Calculated properties

Q: What does BEEF-vdW give for HSbS2 in C2/m (+2.4% biaxial strain in the (010) plane) (remark: without LO-TO splitting)?
A: The ω$_{max}$(Γ) is 2592 cm-1.

Q: What does MACE-MPA-0 (machine-learned potential) give for AgAuCdSiS4 in I-4 (remark: without LO-TO splitting)?
A: The ω$_{max}$(Γ) is 448 cm-1.

Task: estimate the HSE12 result for TaRhPdAg in Pmmm (remark: without LO-TO splitting).
Answer: ω$_{max}$(Γ) 233 cm-1

Task: estimate the PBEsol result for Pt3Cd2Cu in P-3m1 (remark: without LO-TO splitting).
Answer: ω$_{max}$(Γ) 241 cm-1

Task: estimate the HSE06+D3(BJ) result for HfTiSe$_2$Te$_2$ in P$\bar{3}$m1 (uniaxially strained by +1.5% along [11$\bar{2}$0], zero transverse strain) (remark: without LO-TO splitting).
Answer: ω$_{max}$(Γ) 303 cm-1

Q: What does r2SCAN give for BaAuGa$_2$Al in I$\bar{4}$m2 (remark: without LO-TO splitting)?
A: The ω$_{max}$(Γ) is 241 cm-1.

Task: estimate the PBEsol result for Pd2PtSn in P4/mmm (-4.5% biaxial strain in the (001) plane, other dimensions held) (remark: without LO-TO splitting).
Answer: ω$_{max}$(Γ) 258 cm-1

Task: estimate the SOGGA result for CaMgZn2Al in I-4m2 (+1.5% biaxial strain in the (001) plane) (remark: without LO-TO splitting).
Answer: ω$_{max}$(Γ) 272 cm-1

Task: estimate the PET-OMat-S (machine-learned potential) result for NaInS$_2$ in P3m1 (remark: without LO-TO splitting).
Answer: ω$_{max}$(Γ) 291 cm-1
In experiments on NaInS2 (rhombohedral layered, R-3m), the highest zone-centre phonon is 293 cm⁻¹ (film, 300 K, Raman).

Q: What does PET-OMat-S (machine-learned potential) give for stannite Ag2ZnGeS4 (remark: without LO-TO splitting)?
A: The ω$_{max}$(Γ) is 350 cm-1.

Q: What does r2SCAN give for half-Heusler MnCoTe (remark: without LO-TO splitting)?
A: The ω$_{max}$(Γ) is 240 cm-1.

Task: estimate the PBEsol result for Sr2Zn2In2GaSn3 in C2 (remark: without LO-TO splitting).
Answer: ω$_{max}$(Γ) 201 cm-1